N2S3ClF (P21) was studied in r²SCAN+D4, where its calculated smallest direct gap equals 2.31 eV.
In the lab, VPt2 (Immm) shows a formation enthalpy of -111.6 kJ/mol (direct synthesis calorimetry at 1473 K). MoPt2-type VPt2 (Immm) was studied in r²SCAN, where its E_form equals -0.61 eV atom⁻¹.
When BiTeI (P3m1) is measured, the optical gap is 0.45 eV (295 K, indirect edge, includes participating phonon energy, absorption edge). Within HSE, BiTeI (P63mc) is found to have a calculated band-gap energy of 1.72 eV.
Ca2Y2Te5 (R-3m) was studied in r²SCAN+rVV10, where its D_calc equals 4.90 g/cm³, its ΔE vs. competing phases equals 45 meV atom⁻¹ and its atomisation energy per atom equals 4.60 eV atom⁻¹.
Within G0W0 with spin-orbit coupling, BaHF3 (P21/m) is found to have a calculated band-gap energy of 11.52 eV.
Experimentally, PbSb2O6 (P-31m) has an optical gap of 3.54 eV (taking the edge as indirect, at an unstated temperature, by diffuse reflectance, on a powder). Within an optimally tuned hybrid with spin-orbit coupling, PbSb2O6 (P-31m) is found to have a calculated band-gap energy of 3.82 eV.
NiPtAl4 (R-3m) was studied in r²SCAN, where its E_form equals -0.70 eV atom⁻¹.
Within HSE, Li2GaAlO4 (Pmn21) is found to have a calculated band-gap energy of 5.73 eV.